Computed values

When AgGaSnSe₄ (No. 82) is calculated with r2SCAN+rVV10, the highest phonon frequency ω_max is 261 cm^-1, the highest LO phonon frequency at Γ is 261 cm^-1, the average phonon frequency ⟨ω⟩ is 139 cm^-1, the Debye temperature Θ_D based on the mean phonon frequency ⟨ω⟩ is 267 K, the widest gap in the phonon density of states is 13 cm^-1 and the phonon zero-point energy E_ZP is 25.9 meV/atom.

We ran r2SCAN+U on NbVO4 (C2) (remark: may be too low, without LO-TO splitting) and found that its highest phonon frequency ω_max is 881 cm^-1.

When YCuHfS₄ (No. 74) is calculated with r²SCAN (remark: may be too low, without LO-TO splitting), the highest phonon frequency ω_max is 359 cm^-1.

When Ti₇TaC₈ (No. 225) is calculated with r²SCAN, the highest phonon frequency ω_max is 792 cm^-1, the average phonon frequency ⟨ω⟩ is 440 cm^-1, the Debye temperature Θ_D based on the mean phonon frequency ⟨ω⟩ is 845 K, the widest gap in the phonon density of states is 52 cm^-1, the phonon zero-point energy E_ZP is 81.9 meV/atom and the specific heat at constant volume at 298 K is 0.448 J g⁻¹ K⁻¹.

We ran r²SCAN on CaMg₄S₅ (No. 12) and found that its highest phonon frequency ω_max is 400 cm^-1, its highest LO phonon frequency at Γ is 400 cm^-1, its average phonon frequency ⟨ω⟩ is 220 cm^-1, its Debye temperature Θ_D based on the mean phonon frequency ⟨ω⟩ is 422 K, its widest gap in the phonon density of states is 0 cm^-1 and its phonon zero-point energy E_ZP is 40.9 meV/atom.

When SrSbF₅ (No. 14) is calculated with r²SCAN, the highest phonon frequency ω_max is 593 cm^-1, the highest LO phonon frequency at Γ is 593 cm^-1, the average phonon frequency ⟨ω⟩ is 228 cm^-1, the Debye temperature Θ_D based on the mean phonon frequency ⟨ω⟩ is 437 K, the widest gap in the phonon density of states is 22 cm^-1 and the phonon zero-point energy E_ZP is 42.4 meV/atom.

We ran r²SCAN on Ag₂CdSiSeS₃ (No. 8) and found that its highest phonon frequency ω_max is 525 cm^-1, its highest LO phonon frequency at Γ is 525 cm^-1, its average phonon frequency ⟨ω⟩ is 190 cm^-1, its Debye temperature Θ_D based on the mean phonon frequency ⟨ω⟩ is 365 K, its widest gap in the phonon density of states is 94 cm^-1 and its phonon zero-point energy E_ZP is 35.4 meV/atom.

When Y₂Bi₄S₉ (No. 165) is calculated with r2SCAN+rVV10, the highest phonon frequency ω_max is 320 cm^-1, the average phonon frequency ⟨ω⟩ is 160 cm^-1, the Debye temperature Θ_D based on the mean phonon frequency ⟨ω⟩ is 306 K, the widest gap in the phonon density of states is 0 cm^-1, the phonon zero-point energy E_ZP is 29.7 meV/atom and the specific heat at constant volume at 298 K is 0.270 J g⁻¹ K⁻¹.

When CaCuF₄ (No. 140) is calculated with r²SCAN, the highest phonon frequency ω_max is 560 cm^-1, the highest LO phonon frequency at Γ is 560 cm^-1, the average phonon frequency ⟨ω⟩ is 269 cm^-1, the Debye temperature Θ_D based on the mean phonon frequency ⟨ω⟩ is 515 K, the widest gap in the phonon density of states is 41 cm^-1 and the phonon zero-point energy E_ZP is 50.0 meV/atom.

When Sr2Te3O8 (C2/c) is calculated with r²SCAN, the highest phonon frequency ω_max is 789 cm^-1, the highest LO phonon frequency at Γ is 789 cm^-1, the average phonon frequency ⟨ω⟩ is 308 cm^-1, the Debye temperature Θ_D based on the mean phonon frequency ⟨ω⟩ is 592 K, the widest gap in the phonon density of states is 65 cm^-1 and the phonon zero-point energy E_ZP is 57.4 meV/atom.

We ran r²SCAN on Cs8Ga5H15 (Fd-3) (remark: has imaginary modes) and found that its highest phonon frequency ω_max is 1677 cm^-1.

We ran r²SCAN on BaAs₂O₆ (No. 15) and found that its highest phonon frequency ω_max is 959 cm^-1, its highest LO phonon frequency at Γ is 956 cm^-1, its average phonon frequency ⟨ω⟩ is 398 cm^-1, its Debye temperature Θ_D based on the mean phonon frequency ⟨ω⟩ is 764 K, its widest gap in the phonon density of states is 99 cm^-1 and its phonon zero-point energy E_ZP is 74.0 meV/atom.

When Ca₂(O₂)Br₃ (No. 12) is calculated with r2SCAN+rVV10, the highest phonon frequency ω_max is 1161 cm^-1, the average phonon frequency ⟨ω⟩ is 200 cm^-1, the Debye temperature Θ_D based on the mean phonon frequency ⟨ω⟩ is 384 K, the widest gap in the phonon density of states is 733 cm^-1, the phonon zero-point energy E_ZP is 37.2 meV/atom and the specific heat at constant volume at 298 K is 0.448 J g⁻¹ K⁻¹.

We ran r2SCAN+rVV10 on K₂AuAsS₄ (No. 11) and found that its highest phonon frequency ω_max is 469 cm^-1, its highest LO phonon frequency at Γ is 469 cm^-1, its average phonon frequency ⟨ω⟩ is 178 cm^-1, its Debye temperature Θ_D based on the mean phonon frequency ⟨ω⟩ is 341 K, its widest gap in the phonon density of states is 104 cm^-1 and its phonon zero-point energy E_ZP is 33.0 meV/atom.

When BaMgGe (No. 129) is calculated with r²SCAN (remark: may be too low, without LO-TO splitting), the highest phonon frequency ω_max is 263 cm^-1.

We ran r²SCAN on C40 CrSi₂ (No. 180) and found that its highest phonon frequency ω_max is 528 cm^-1, its highest LO phonon frequency at Γ is 512 cm^-1, its average phonon frequency ⟨ω⟩ is 334 cm^-1, its Debye temperature Θ_D based on the mean phonon frequency ⟨ω⟩ is 641 K, its widest gap in the phonon density of states is 0 cm^-1 and its phonon zero-point energy E_ZP is 62.1 meV/atom. In experiments on CrSi2 (P6222), the Debye temperature is 793 K (single crystal, from elastic constants, from the single-crystal elastic constants of Nakamura).

We ran r2SCAN+U on MgFeTi₄O₁₀ (No. 38) and found that its highest phonon frequency ω_max is 868 cm^-1, its highest LO phonon frequency at Γ is 863 cm^-1, its average phonon frequency ⟨ω⟩ is 387 cm^-1, its Debye temperature Θ_D based on the mean phonon frequency ⟨ω⟩ is 742 K, its widest gap in the phonon density of states is 0 cm^-1 and its phonon zero-point energy E_ZP is 71.9 meV/atom.

When CuPSe (Pnma) is calculated with r²SCAN (remark: may be too low, without LO-TO splitting), the highest phonon frequency ω_max is 430 cm^-1.

We ran r²SCAN on Zr₂NiP (No. 11) and found that its highest phonon frequency ω_max is 366 cm^-1, its average phonon frequency ⟨ω⟩ is 202 cm^-1, its Debye temperature Θ_D based on the mean phonon frequency ⟨ω⟩ is 387 K, its widest gap in the phonon density of states is 74 cm^-1, its phonon zero-point energy E_ZP is 37.5 meV/atom and its specific heat at constant volume at 298 K is 0.336 J g⁻¹ K⁻¹.

When CsHBrCl (No. 46) is calculated with r2SCAN+rVV10, the highest phonon frequency ω_max is 1502 cm^-1, the highest LO phonon frequency at Γ is 1502 cm^-1, the average phonon frequency ⟨ω⟩ is 290 cm^-1, the Debye temperature Θ_D based on the mean phonon frequency ⟨ω⟩ is 556 K, the widest gap in the phonon density of states is 559 cm^-1 and the phonon zero-point energy E_ZP is 53.9 meV/atom.

When KLaGeS4 (P21) is calculated with r2SCAN+rVV10, the highest phonon frequency ω_max is 441 cm^-1, the highest LO phonon frequency at Γ is 441 cm^-1, the average phonon frequency ⟨ω⟩ is 189 cm^-1, the Debye temperature Θ_D based on the mean phonon frequency ⟨ω⟩ is 363 K, the widest gap in the phonon density of states is 85 cm^-1 and the phonon zero-point energy E_ZP is 35.2 meV/atom.

When CsFeF₄ (No. 129) is calculated with r2SCAN+U (remark: has imaginary modes), the highest phonon frequency ω_max is 635 cm^-1 and the highest LO phonon frequency at Γ is 627 cm^-1.

When Ba3Pt2O9 (R-3c) is calculated with r²SCAN (remark: may be too low, without LO-TO splitting), the highest phonon frequency ω_max is 671 cm^-1.

We ran r2SCAN+U on ilmenite-type MnGeO₃ and found that its highest phonon frequency ω_max is 707 cm^-1, its average phonon frequency ⟨ω⟩ is 380 cm^-1, its Debye temperature Θ_D based on the mean phonon frequency ⟨ω⟩ is 729 K, its widest gap in the phonon density of states is 9 cm^-1, its phonon zero-point energy E_ZP is 70.7 meV/atom and its specific heat at constant volume at 298 K is 0.529 J g⁻¹ K⁻¹. Experiment gives MnGeO3 (orthopyroxene (enstatite type), Pbca) a Debye temperature of 230 K (calorimetric, from heat capacity between 15.6 and 29 K).